Computed values

Calculations on ordered Ga0.5Al0.5As0.5P0.5 in Pm, monoclinic (-1.5% uniaxial strain along [010]) with PET-MAD-S 1.6 (machine-learned potential) yield a volume of 21.4 Å³/atom.

Calculations on TiSnS4 in Imma, orthorhombic (+1% uniaxial strain along [001], other dimensions held) with PBE yield a mean distance to the nearest neighbour of 2.485 Å, a shortest distance from Sn to its first shell of neighbours of 2.573 Å and a longest distance from Sn to its first shell of neighbours of 2.646 Å.

With PW91, we obtain for ordered Hg0.5Zn0.5Se0.5Te0.5 in R3m, rhombohedral (-1% uniaxial strain along [0001]) a volume of 29.2 Å³/atom.

With r2SCAN0, we obtain for HfSnO4 in P-4m2, tetragonal a computed smallest direct gap of 4.560 eV.

With PBE, we obtain for ScAlO3 in R3c, rhombohedral a volume of 10.0 Å³/atom. In the lab, ScAlO3 (Pnma) shows a volume of 9.30 Å³/atom (283 K, diffraction).

Calculations on TiSiC2 in P3m1, trigonal (on the lattice of ZrSiC2) with PBE yield a mean distance to the nearest neighbour of 2.033 Å and a mean distance from the Ti site to its 4 nearest neighbours of 2.105 Å.

With PBEsol, we obtain for Y2F3Cl3 in P-6m2, hexagonal (remark: doubtful) a volume of 16.6 Å³/atom.

Calculations on InAlPBi in Pmm2 with PET-MAD-S 1.6 (machine-learned potential) yield a shear modulus (Hill average) of 25.21 GPa, a Young's modulus (Hill average) of 65.40 GPa, a Poisson's ratio (Hill average) of 0.297, a longitudinal speed of sound in a polycrystal of 3.962 km/s, a transverse speed of sound in a polycrystal of 2.129 km/s and an elastic Debye temperature of 231.7 K.

Calculations on SnSiGe2O8 in P-1 with MACE-MPA-0 (machine-learned potential) yield a formation energy of -1.98 eV/atom.

With rSCAN, we obtain for H4CuO2Cl2 in C2/m, monoclinic (remark: not the ground state) a net magnetic moment of 0.11 μB/atom.

With PBE, we obtain for Mg3AsBi in Cmme, orthorhombic (at 4 GPa) a density of states within about 0.2 eV of the Fermi level of 0.234 states/eV per atom.

Calculations on GeSi2N4 in P21/m (+1.6% biaxial strain in the (001) plane, other dimensions held) with HSE06@PBE yield a computed smallest direct gap of 4.844 eV.